We ran PBEsol on rock salt GeTe (space group Fm-3m) (under 4 GPa) and found that its volume per atom is 24.2 Å³ per atom. As measured, GeTe (Fm-3m) at ambient pressure has a volume of 27.16 Å³/atom (diffraction).
We ran PBE on TaW3CN3 (space group Cm) and found that its calculated band-gap energy is 0.00 eV.
We ran PBEsol on BaSrNb2O6 (space group P4/mmm) and found that its density of states at the Fermi level is 0.247 states/eV per atom.
When MoSi2C3 (space group P3m1) (+1.5% biaxial strain in the (0001) plane, other dimensions held) is calculated with WC, the DOS near E_F (about ±0.4 eV) is 0.350 states/eV per atom, the energy relative to the unstrained structure is 8.047 meV/atom and the ⟨σ_∥⟩ (tension positive) is 7.404 GPa.
When La4MgOS6 (space group P63mc) (+3% uniaxial strain along [0001]) is calculated with LDA, the calculated minimum direct band gap is 2.806 eV.
We ran rigid-ion Morse (force field) on ScAlO3 (space group R32) (-0.75% isotropic strain within the (10-10) plane) and found that its energy relative to the unstrained structure is 1.404 meV/atom and its ⟨σ_∥⟩ (tension positive) is -2.992 GPa.
We ran PBEsol on BaSrTi2O6 (space group Cm) (-1% biaxial strain in the (001) plane) and found that its calculated band-gap energy is 1.87 eV. When Ba0.5Sr0.5TiO3 (alloy, Pm-3m) is measured, the optical gap is 3.05 eV (film, spin-coated at 5500 rpm on Si, annealed at 850 C, Tauc plot from reflectance).
We ran PBE on HfTiO4 (space group P-421m) (+1% uniaxial strain along [100], other dimensions held) and found that its directionally averaged hole effective mass (harmonic mean) is 2.656 mₑ, its energy relative to the unstrained structure is 0.748 meV/atom and its uniaxial stress σ (positive in tension) is 2.498 GPa.
We ran PBEsol on InAl2P3 (space group P3m1) (on the lattice of InAl2As3) and found that its single-crystal elastic constant C33 is 112.3 GPa and its single-crystal elastic constant C44 is 34.39 GPa.
We ran LDA on spinel V3O4 (remark: not the ground state) and found that its DOS near E_F (about ±0.4 eV) is 0.908 states/eV per atom, its spin polarization ratio near the Fermi energy is 10.91 % and its maximum spin magnetic moment on a single atom is 1.819 μ_B.
We ran PBEsol on BaZn2P2 (space group P-3m1) and found that its formation energy per atom is -0.67 eV per atom.
We ran PBEsol on a sheet of Ti2SSe3 and found that its nearest-neighbor distance averaged over all atoms is 2.469 angstrom, its thickness d from the bottommost to the topmost atom is 3.266 angstrom, its lattice constant a is 3.394 angstrom, its lattice parameter b is 5.876 angstrom and its mean bond length between the Ti site and its 6 nearest neighbours is 2.522 angstrom.
When Ge2ZrHfO6 (space group P4/mmm) is calculated with PBE, the formation energy per atom is -2.12 eV per atom.
We ran PBEsol on Fe6PtPd (space group P4/mmm) (+3.6% [100]/[001] shear strain) and found that its nearest-neighbor distance averaged over all atoms is 2.550 angstrom, its d_min(Pt–first shell) is 2.553 angstrom and its largest Pt–ligand distance in the first coordination shell is 2.646 angstrom.
When HfNbO4 (space group P2_12_12) (cell parameters taken from HfTiO4) is calculated with r2SCAN, the nearest-neighbor distance averaged over all atoms is 1.960 angstrom and the mean bond length between the Nb site and its 6 nearest neighbours is 2.026 angstrom.
When Fe3GaBi (space group R-3m) is calculated with PBE, the magnetization M is 1.27 μB per atom.